Calculations on Au3O6Pb in C2/m, #12 with r²SCAN yield a K0 of 80 GPa. With r²SCAN, we obtain for BaMnPF in P4/nmm a K0 of 57 GPa. Calculations on Ga4GeSb2Se in I-4 with r²SCAN yield a K0 of 56 GPa. With r²SCAN, we obtain for B2GaMn2 in Cmmm, #65 a K0 of 137 GPa. With r²SCAN+rVV10, we obtain for MoNi8 in I4/mmm a K0 of 243 GPa. Experiment gives BiS2 (C2/m) a bulk modulus of 35.5 GPa (monoclinic high-pressure phase, powder XRD in diamond anvil cell). Calculations on bismuth disulfide in C2/m, #12 with r²SCAN+rVV10 yield a K0 of 38 GPa. Calculations on Al5Dy9S21 in R3, #146 with r²SCAN yield a K0 of 69 GPa. With r²SCAN, we obtain for PdAu2Pb2 in C2/c a K0 of 86 GPa. Calculations on CaGe2 in P63mc with r²SCAN yield a K0 of 57 GPa. Calculations on A15 SbV3 in Pm-3n, #223 with r²SCAN yield a K0 of 188 GPa. With r²SCAN, we obtain for HfNi4P2 in P42/mnm a K0 of 216 GPa. Calculations on monocalcium aluminate in P21, #4 with r²SCAN yield a K0 of 86 GPa. With r²SCAN+rVV10, we obtain for Sr6Nb2O11 in P1 a K0 of 102 GPa. Calculations on B2K3O6Y in Pnnm, #58 with r²SCAN yield a K0 of 77 GPa. Calculations on Sc4SiTe3 in Pm-3m, #221 with r²SCAN+rVV10 yield a K0 of 75 GPa. With r²SCAN+D4, we obtain for BiTe3Y4 in R-3m, #166 a K0 of 65 GPa.